Simulation summary

| Crystal | Symmetry | Case | Theory | Calculated band gap [eV] | measured |
|---|---|---|---|---|---|
| KCaI3 | Cmcm | - | DD-RSH-CAM with spin-orbit coupling | 5.66 | - |
| CsYMo₂O₈ | P-3m1, trigonal | - | DFT-HSE06 | 5.57 | - |
| AgCdTaS4 | I222 | - | DD-r2SCANH with spin-orbit coupling | 3.27 | - |
| ThB₂ | P6/mmm, hexagonal | - | DFT-r2SCAN | 0.00 | - |
| NaTl2TaTe4 | I-42m | - | DFT-HSE06 | 1.61 | - |
| RbAu₃Te₂ | P-3m1, trigonal | - | DFT-HSE06 | 1.85 | - |
| cubic FeS₂ | - | - | DFT-HSE06 | 2.18 | - |
| PbHg₂I₆ | P1, triclinic | - | DFT-HSE06 | 2.26 | - |
| SnCO₃ | R3m, rhombohedral | - | DFT-r2SCAN | 3.54 | - |
| Tl2Sb | P-62m | no spin | DFT-r2SCAN | 0.00 | - |
| Li₂BaGeS₄ | I-42m, tetragonal | - | DD-r2SCANH with spin-orbit coupling | 3.96 | band gap = 3.66 eV (powder) |
| Rb₂Ga₁₂Se₁₃ | Amm2, orthorhombic | - | DFT-HSE06 | 0.82 | - |
| LaScS3 | Pnma | - | DFT-HSE06 | 2.78 | - |
| BeSnO3 | R-3c | - | DFT-HSE06 | 4.53 | - |
| CsBr2F | P4mm | - | r2SCAN+rVV10 | 2.10 | - |
| SrPbTi₂O₆ | Imm2, orthorhombic | - | DFT-r2SCAN | 2.56 | Pb0.5Sr0.5TiO3 (alloy): optical gap = 3.55 eV (film) |
| NaBe₄AlP₄ | I-4m2, tetragonal | - | r2SCAN+rVV10 | 0.72 | - |
| MgAl2Se4 | Fd-3m | - | G0W0 with spin-orbit coupling | 3.16 | - |
| Ti3ZnN | Cmcm | - | DFT-r2SCAN | 0.00 | - |
| Ca₃SiH₂ | Cmcm, orthorhombic | - | DFT-HSE06 | 0.82 | - |
| ThAu2Ge2 | I4/mmm | - | DFT-PBE | 0.00 | - |
| CsSbSe₂ | P2₁/c, monoclinic | - | G0W0 with spin-orbit coupling | 2.37 | - |
| LiPtH2 | R-3m | - | DFT-PBEsol | 0.00 | - |
| Rb₂ZnGeO₄ | Cmc2₁, orthorhombic | - | DFT-r2SCAN | 3.41 | - |
| Lu2O2IBr | P4/nmm | - | DFT-HSE06 | 4.20 | - |
| LiCaScN₂ | Cmc2₁, orthorhombic | - | r2SCAN+rVV10 | 2.73 | - |
| AgGdTe₂ | P3m1, trigonal | - | DFT-r2SCAN | 1.36 | - |
| SrPtAs₂ | Cmcm, orthorhombic | - | DFT-HSE06 | 0.00 | - |
| Mg3TaON3 | Cm | start: r²SCAN | GW (G₀W₀@r2SCAN) | 2.29 | - |
| CsTe₂O₆ | R-3m, rhombohedral | - | DFT-HSE06 | 1.51 | band gap = 1.36 eV (powder, diffuse reflectance) |
| PbPdF₄ | I4/mcm, tetragonal | - | DFT-HSE06 | 2.99 | - |
| LiCaN | Pnma | - | DFT-HSE06 | 2.42 | - |